DFT results

Task: estimate the MACE-MPA-0+D3(BJ) (machine-learned potential) result for In2Tl2CdAs4Se (space group R3m).
Answer: C44 11.73 GPa, largest normal-mode wavenumber at the simulation cell's Brillouin-zone center 215.8 cm^-1 and mixing energy relative to CdIn4As4Se and CdTl4As4Se in the R3m structure -1.602 meV/atom

Q: What does PBEsol give for LaGe2TaO8 (space group I-4m2)?
A: The C44 is 54.33 GPa, the largest normal-mode wavenumber at the simulation cell's Brillouin-zone center is 862.9 cm^-1, the ν_VRH is 0.338, the longitudinal wave velocity of the polycrystalline aggregate is 6.417 km/s, the S-wave velocity of the polycrystalline material is 3.171 km/s and the Debye temperature derived from elastic moduli is 455.3 K.

Q: What does LDA give for ordered GeTe0.25Se0.75 (space group R3m)?
A: The C44 is 41.68 GPa, the largest normal-mode wavenumber at the simulation cell's Brillouin-zone center is 153.5 cm^-1, the mixing energy relative to GeTe and GeSe in the R3m structure is 24.18 meV/atom, the ν_VRH is 0.228, the longitudinal wave velocity of the polycrystalline aggregate is 3.959 km/s and the S-wave velocity of the polycrystalline material is 2.352 km/s.

Task: estimate the PET-OMat-S (machine-learned potential) result for Ga9Rb2Cs (space group I-4m2).
Answer: C44 21.01 GPa, largest normal-mode wavenumber at the simulation cell's Brillouin-zone center 231.7 cm^-1, mixing energy relative to RbGa3 and CsGa3 in the I-4m2 structure 3.116 meV/atom, ν_VRH 0.217, longitudinal wave velocity of the polycrystalline aggregate 3.378 km/s and S-wave velocity of the polycrystalline material 2.031 km/s

Task: estimate the LDA result for chalcopyrite AISe.
Answer: C44 21.95 GPa, ν_VRH 0.380, longitudinal wave velocity of the polycrystalline aggregate 3.689 km/s, S-wave velocity of the polycrystalline material 1.625 km/s and Debye temperature derived from elastic moduli 182.7 K
When it is measured, the longitudinal speed of sound is 3.296 km/s (tetragonal chalcopyrite, ceramic, ultrasonic resonance interference), the transverse speed of sound is 1.51 km/s (by ultrasonic resonance interference, on a polycrystal) and the Debye temperature is 138 K (chalcopyrite, single crystal).

Task: estimate the PET-MAD-S 1.6+D3(BJ) (machine-learned potential) result for Ca2RbCs4As3 (space group I4/mmm).
Answer: C44 10.14 GPa, largest normal-mode wavenumber at the simulation cell's Brillouin-zone center 192.4 cm^-1, mixing energy relative to Rb5Ca2As3 and Cs5Ca2As3 in the I4/mmm structure 7.292 meV/atom, ν_VRH 0.247, longitudinal wave velocity of the polycrystalline aggregate 3.096 km/s and S-wave velocity of the polycrystalline material 1.794 km/s

Q: What does PET-MAD-S 1.6 (machine-learned potential) give for Ge3Sn3P6N2 (space group P-6)?
A: The C44 is 21.11 GPa and the largest normal-mode wavenumber at the simulation cell's Brillouin-zone center is 687.3 cm^-1.

Q: What does MACE-MPA-0 (machine-learned potential) give for NiPtCoRu (space group P4mm)?
A: The C44 is 129.8 GPa, the ν_VRH is 0.289, the longitudinal wave velocity of the polycrystalline aggregate is 5.242 km/s, the S-wave velocity of the polycrystalline material is 2.856 km/s and the Debye temperature derived from elastic moduli is 404.2 K.

Q: What does PET-OMat-S (machine-learned potential) give for Mn2NiAuSb2 (space group R3m)?
A: The C44 is 29.12 GPa.

Q: What does PET-OMat-S (machine-learned potential) give for Sn3AuZr5 (space group P6_3/mcm)?
A: The C44 is 50.88 GPa, the largest normal-mode wavenumber at the simulation cell's Brillouin-zone center is 222.2 cm^-1, the ν_VRH is 0.271, the longitudinal wave velocity of the polycrystalline aggregate is 4.672 km/s, the S-wave velocity of the polycrystalline material is 2.619 km/s and the Debye temperature derived from elastic moduli is 309.6 K.

Q: What does MACE-MPA-0 (machine-learned potential) give for Al2Mo3Nb3C4 (space group P-3m1)?
A: The C44 is 116.0 GPa and the ν_VRH is 0.266.

Task: estimate the PET-OMat-S (machine-learned potential) result for MoTaN2 (space group P-3m1).
Answer: C44 269.0 GPa

Q: What does PET-MAD-S 1.6 (machine-learned potential) give for GaInNAs (space group P3m1)?
A: The C44 is 34.31 GPa.

Q: What does PET-OMat-S (machine-learned potential) give for Li2ZnSi3 (space group P3m1)?
A: The C44 is 43.73 GPa.

Q: What does PET-OMat-S (machine-learned potential) give for PdWSi (space group P-62m)?
A: The C44 is 132.7 GPa and the largest normal-mode wavenumber at the simulation cell's Brillouin-zone center is 404.3 cm^-1.

Q: What does PET-MAD-S 1.6 (machine-learned potential) give for AlScIn4As4N2 (space group P3m1)?
A: The C44 is 19.56 GPa, the largest normal-mode wavenumber at the simulation cell's Brillouin-zone center is 706.1 cm^-1 and the mixing energy relative to In4ScAlN6 and In4ScAlAs6 in the P3m1 structure is 172.8 meV/atom.

Q: What does LDA give for Zn2Cd2Te3Se (space group R3m)?
A: The C44 is 17.26 GPa, the largest normal-mode wavenumber at the simulation cell's Brillouin-zone center is 199.9 cm^-1, the ν_VRH is 0.334, the longitudinal wave velocity of the polycrystalline aggregate is 3.581 km/s, the S-wave velocity of the polycrystalline material is 1.789 km/s and the Debye temperature derived from elastic moduli is 195.5 K.

Q: What does PET-OMat-S (machine-learned potential) give for Al2NiNb (space group I-4m2)?
A: The C44 is 37.09 GPa and the ν_VRH is 0.346.

Task: estimate the GFN1-xTB (tight binding) result for ordered Ga0.2Al0.8P (space group I-4).
Answer: C44 46.09 GPa, largest normal-mode wavenumber at the simulation cell's Brillouin-zone center 386.1 cm^-1, ν_VRH 0.262, Vickers hardness HV from an empirical formula 5.467 GPa, longitudinal wave velocity of the polycrystalline aggregate 6.631 km/s and S-wave velocity of the polycrystalline material 3.764 km/s

Task: estimate the PET-OMat-S (machine-learned potential) result for ordered Hg0.5Zn0.5S (space group P3m1).
Answer: C44 22.30 GPa

Q: What does MACE-MPA-0+D3(BJ) (machine-learned potential) give for InGaO3 (space group R-3)?
A: The C44 is 70.43 GPa, the ν_VRH is 0.318, the longitudinal wave velocity of the polycrystalline aggregate is 6.409 km/s, the S-wave velocity of the polycrystalline material is 3.309 km/s and the Debye temperature derived from elastic moduli is 491.0 K.

Q: What does PET-OMat-S (machine-learned potential) give for Al4In2AsP5 (space group P3m1)?
A: The C44 is 33.65 GPa, the largest normal-mode wavenumber at the simulation cell's Brillouin-zone center is 444.0 cm^-1, the mixing energy relative to InAl2As3 and InAl2P3 in the P3m1 structure is 5.306 meV/atom, the ν_VRH is 0.267, the Vickers hardness HV from an empirical formula is 5.899 GPa and the longitudinal wave velocity of the polycrystalline aggregate is 6.007 km/s.

Q: What does PET-OMAD-S (machine-learned potential) give for CdZn3Mg2SSe5 (space group P3m1)?
A: The C44 is 13.65 GPa, the largest normal-mode wavenumber at the simulation cell's Brillouin-zone center is 323.6 cm^-1 and the mixing energy relative to Mg2Zn4SSe5 and Mg2Cd4SSe5 in the P3m1 structure is 12.91 meV/atom.

Q: What does PET-OMat-S (machine-learned potential) give for NbTaC (space group P3m1)?
A: The C44 is 77.24 GPa and the ν_VRH is 0.301.